1. ordered In$_{0.5}$Al$_{0.5}$P$_{0.5}$Sb$_{0.5}$ in #115: PET-OMAD-S (machine-learned potential) heat of formation -0.2 eV/atom
2. ordered CaSn$_{0.5}$Ge$_{0.5}$Cl$_4$ in #2: rVV10 heat of formation -1.9 eV/atom
3. ordered In$_{0.75}$Ga$_{0.25}$Te$_{0.5}$Se$_{0.5}$ in #8: MS0 (remark: doubtful: it includes the strain energy of another functional's geometry) heat of formation -0.4 eV/atom
4. InGaB2Sb4 in Amm2: WC (remark: doubtful: it includes the strain energy of another functional's geometry) heat of formation 0.3 eV/atom
5. Ti2CAs in R-3m: DFT (r2SCAN) heat of formation -1.0 eV/atom
6. ordered SnW$_{0.5}$Mo$_{0.5}$S$_4$ in #156: hybrid DFT (HSE06) (remark: doubtful: it includes the strain energy of another functional's geometry) heat of formation -0.4 eV/atom
7. HfZrSi4C6 in Cm: DFT (PBEsol) heat of formation -0.1 eV/atom
8. NaLiSrBr4 in Cm, #8: DFT (r2SCAN) heat of formation -2.1 eV/atom
9. TaLaSi in #129: rev-vdW-DF2 (remark: doubtful: it includes the strain energy of another functional's geometry) heat of formation -0.5 eV/atom
10. γ-silicon nitride: DFT (r2SCAN) heat of formation -1.1 eV/atom; vs expt.: formation enthalpy -776 kJ/mol (powder, oxide melt drop solution calorimetry)
11. ordered InBr$_{0.6}$I$_{0.4}$ in #12: OFR2 (remark: doubtful: it includes the strain energy of another functional's geometry) heat of formation -0.7 eV/atom
12. AuIr$_2$ScB$_2$ in #65: hybrid DFT (HSE06) heat of formation -0.4 eV/atom